Simulation summary

| Crystal | Symmetry | Case | Functional | Remark | Result | lab value |
|---|---|---|---|---|---|---|
| InGa6P7 | No. 1 | - | PBEsol+D3 | - | calculated widest band gap in the vicinity of the Fermi level 1.529 eV; calculated ε(lowest unoccupied) − ε(highest occupied) 1.529 eV | - |
| RaAg2SnS4 | No. 23 | neutral tin-on-sulfur antisite, 32-atom cell | DFT-PBEsol | - | calculated widest band gap in the vicinity of the Fermi level 0.322 eV; calculated ε(lowest unoccupied) − ε(highest occupied) 0.000 eV | - |
| Al8PAs3Sb4 | C2 | - | DFT-PBEsol | - | calculated widest band gap in the vicinity of the Fermi level 1.107 eV; calculated ε(lowest unoccupied) − ε(highest occupied) 1.107 eV | - |
| ordered Sc0.25Al0.75N | No. 38 | neutral aluminum vacancy (site 1 of 2), 64-atom cell | DD-r2SCANH | doubtful | calculated widest band gap in the vicinity of the Fermi level 2.222 eV | - |
| wurtzite-derived beryllium silicon nitride | - | zinc at the silicon position, 1 in 8 | hybrid DFT (HSE06) | - | calculated widest band gap in the vicinity of the Fermi level 5.011 eV; calculated ε(lowest unoccupied) − ε(highest occupied) 0.895 eV; total spin moment per cell 2 Bohr magnetons; largest local spin magnetic moment μ_spin 0.430 Bohr magnetons | - |
| SbTeI (antimony telluride iodide) | No. 12 | - | r2SCAN+D3(BJ) | - | calculated widest band gap in the vicinity of the Fermi level 0.939 eV; calculated ε(lowest unoccupied) − ε(highest occupied) 0.939 eV | SbTeI (phase not stated): optical gap 1.28 eV (in the basal plane, light polarised E perpendicular to c) |
| Ba2GeSe4 | No. 11 | tellurium at the selenium position (site 2 of 3), 1 in 16 | hybrid DFT (HSE06) | - | calculated widest band gap in the vicinity of the Fermi level 2.305 eV; calculated ε(lowest unoccupied) − ε(highest occupied) 2.305 eV | - |
| La4Y2O9 | No. 8 | neutral lanthanum vacancy (site 1 of 4), 30-atom cell | SCAN+rVV10 | - | calculated widest band gap in the vicinity of the Fermi level 2.837 eV; calculated ε(lowest unoccupied) − ε(highest occupied) 0.893 eV | - |
| InHBr | No. 12 | neutral indium interstitial, 36-atom cell | TASK | - | calculated widest band gap in the vicinity of the Fermi level 2.435 eV; calculated ε(lowest unoccupied) − ε(highest occupied) 0.000 eV | - |
| graţianite (MnBi2S4) | - | neutral bismuth vacancy (7-fold site), 28-atom cell | hybrid DFT (HSE06) | not the ground state | calculated widest band gap in the vicinity of the Fermi level 0.749 eV; calculated ε(lowest unoccupied) − ε(highest occupied) 0.058 eV; total spin moment per cell 17 Bohr magnetons; largest local spin magnetic moment μ_spin 4.531 Bohr magnetons | - |
| MgAs2 | No. 98 | beryllium at the magnesium position, 1 in 16 | hybrid DFT (HSE06) | - | calculated widest band gap in the vicinity of the Fermi level 1.592 eV; calculated ε(lowest unoccupied) − ε(highest occupied) 1.592 eV | - |
| Sr3Al2MoO9 | P-3m1 | N substituting for O (next to 1 Al and 1 Mo), 11.1% N | hybrid DFT (HSE06) | doubtful | calculated widest band gap in the vicinity of the Fermi level 2.591 eV; total spin moment per cell 0.333 Bohr magnetons; largest local spin magnetic moment μ_spin 0.160 Bohr magnetons | - |
| In3Al2NP4 | No. 8 | neutral hydrogen at an interstitial site, 30-atom cell | BLYP+D3 | doubtful: the moment doesn't fit the electron count, so bands are partly filled on this k-mesh | calculated widest band gap in the vicinity of the Fermi level 0.446 eV; calculated ε(lowest unoccupied) − ε(highest occupied) 0.000 eV | - |
| Li2MnF5 | No. 15 | neutral manganese vacancy, 32-atom cell | DFT-PBEsol | - | calculated widest band gap in the vicinity of the Fermi level 1.174 eV; calculated ε(lowest unoccupied) − ε(highest occupied) 1.174 eV | - |
| Zn3Ga2Se6 | No. 146 | antimony at the selenium position (site 1 of 4), 1 in 18 | hybrid DFT (HSE06) | - | calculated widest band gap in the vicinity of the Fermi level 1.413 eV; calculated ε(lowest unoccupied) − ε(highest occupied) 0.000 eV | - |
| CuAu-ordered copper aluminium diselenide | - | zinc at the copper position, 1 in 8 | MS-B86bl | - | calculated widest band gap in the vicinity of the Fermi level 1.251 eV; calculated ε(lowest unoccupied) − ε(highest occupied) 0.000 eV | undoped CuAlSe2 (I-42d): band gap 2.7 eV |
| B-tantalum(V) oxide | - | molybdenum at the tantalum position, 12.5% Mo | DFT (LDA) | - | calculated widest band gap in the vicinity of the Fermi level 2.006 eV; calculated ε(lowest unoccupied) − ε(highest occupied) 0.237 eV | Ta2O5 (phase not stated): band gap 4.0 eV (n-type) |
| Zn6SSe2Te3 | No. 156 | - | hybrid DFT (HSE06) | - | calculated widest band gap in the vicinity of the Fermi level 1.460 eV; calculated ε(lowest unoccupied) − ε(highest occupied) 1.460 eV | - |
| zinc-blende ZnSe | - | - | DFT (LDA) | - | calculated widest band gap in the vicinity of the Fermi level 1.044 eV; calculated ε(lowest unoccupied) − ε(highest occupied) 1.044 eV | band gap 2.6 eV (0 K) |
| ordered Sn6Ge0.5Si0.5O8 | No. 156 | - | hybrid DFT (HSE06) | - | calculated widest band gap in the vicinity of the Fermi level 2.583 eV; calculated ε(lowest unoccupied) − ε(highest occupied) 2.583 eV | - |
| Zn5In2S8 | No. 119 | gold at the zinc position (site 2 of 2), 1 in 10 | hybrid DFT (HSE06) | - | calculated widest band gap in the vicinity of the Fermi level 1.944 eV; calculated ε(lowest unoccupied) − ε(highest occupied) 0.000 eV | undoped Zn5In2S8 (hexagonal): band gap 2.84 eV |
| GaAlBAs3 | Pm | S substituting for As (site 6 of 6), 1 in 24 | hybrid DFT (HSE06) | - | calculated widest band gap in the vicinity of the Fermi level 1.143 eV; calculated ε(lowest unoccupied) − ε(highest occupied) 0.000 eV | - |
| RbFeGaF6 | No. 149 | neutral fluorine vacancy, 27-atom cell | CAM-B3LYP | - | calculated widest band gap in the vicinity of the Fermi level 3.097 eV; calculated ε(lowest unoccupied) − ε(highest occupied) 2.659 eV; total spin moment per cell 11 Bohr magnetons; largest local spin magnetic moment μ_spin 3.530 Bohr magnetons | - |
| Sn3Ge4SeTe6 | Cm | neutral Se-on-Te antisite (site 6 of 6), 42-atom cell | DFT (r2SCAN) | - | calculated widest band gap in the vicinity of the Fermi level 0.313 eV; calculated ε(lowest unoccupied) − ε(highest occupied) 0.313 eV | - |
| fergusonite yttrium orthoniobate | - | - | sX-LDA | - | calculated widest band gap in the vicinity of the Fermi level 4.967 eV; calculated ε(lowest unoccupied) − ε(highest occupied) 4.967 eV | band gap 4.4 eV (transmittance) |
| ZrP2O6F2 | - | chlorine at the fluorine position in a sheet, 1 in 6 | HISS | - | calculated widest band gap in the vicinity of the Fermi level 7.140 eV; calculated ε(lowest unoccupied) − ε(highest occupied) 7.140 eV | - |
| ordered Ga0.125Al0.875P0.5As0.5 | No. 1 | neutral gallium-on-arsenic antisite (site 1 of 4), 32-atom cell | hybrid DFT (HSE06) | doubtful: the moment doesn't fit the electron count, so bands are partly filled on this k-mesh | calculated widest band gap in the vicinity of the Fermi level 0.510 eV; calculated ε(lowest unoccupied) − ε(highest occupied) 0.000 eV; total spin moment per cell 1 Bohr magnetons; largest local spin magnetic moment μ_spin 0.177 Bohr magnetons | - |
| Pb2SnBr6 | R-3m | neutral Sn vacancy, 36-atom cell | DD-RSH-CAM | - | calculated widest band gap in the vicinity of the Fermi level 2.636 eV; calculated ε(lowest unoccupied) − ε(highest occupied) 2.636 eV | - |
| Ca2MnSbO6 | No. 12 | neutral calcium-on-antimony antisite, 40-atom cell | HSEsol | not the ground state; doubtful | calculated widest band gap in the vicinity of the Fermi level 0.941 eV | - |
| Sb2SSeTe | - | neutral selenium vacancy in a sheet, 20-atom cell | DFT-PBEsol | - | calculated widest band gap in the vicinity of the Fermi level 0.453 eV; calculated ε(lowest unoccupied) − ε(highest occupied) 0.453 eV | - |
| Sr2ZnO2I2 | - | S substituting for O in a sheet, 1 in 8 | HSEsol | - | calculated widest band gap in the vicinity of the Fermi level 2.766 eV; calculated ε(lowest unoccupied) − ε(highest occupied) 2.766 eV | - |
| NbOCl2Br | No. 5 | selenium at the bromine position, 1 in 6 | DD-r2SCANH | doubtful | calculated widest band gap in the vicinity of the Fermi level 2.512 eV | - |